DFT results

HSE06 predicts that V3Zn2O8 (space group P63mc, No. 186) has a Young's modulus in HSE06 of 133 GPa, a shear modulus of 49 GPa, a bulk modulus of 166 GPa and a longitudinal sound speed of 6.81 km/s.

r2SCAN predicts that VNb2GaO8 (space group P21212, No. 18) has a formation energy of -2.66 eV per atom.

r2SCAN predicts that the alpha-Rh2As (111) surface has a surface energy of 1.56 J/m².

HSE06 gives InSiSe3 (space group P-31m, No. 162) a calculated least direct gap of 2.10 eV and a calculated band gap with spin-orbit coupling of 1.72 eV.

HSE06+D3 predicts that TaCuS3 (space group Pnma, No. 62) has a volume of 18.7 Å³ per atom. Experimentally, it has a volume of 19.80 Å³/atom (diffraction).

PBEsol+DMFT at 600 K with a fixed double counting, paramagnetic gives Ni4GdB (space group P6/mmm, No. 191) a paramagnet's gap by DMFT of 0.0 eV, a mass enhancement by DMFT of 1.31, an electronic heat capacity coefficient γ by DMFT, per formula unit of 6.1 mJ/(mol K²), a largest instantaneous local moment along one axis by DMFT of 1.04 μB and a paramagnet's largest lasting local moment along one axis by DMFT of 0.09 μB.

r2SCAN gives HfCu3Se4 (space group P-43m, No. 215) a shear modulus of 17 GPa and a Young's modulus of 44 GPa.

HSE06 predicts that KCl (potassium chloride) has a calculated band gap of 6.50 eV. When it is measured, the band gap is 8.5 eV (rock-salt, approximate).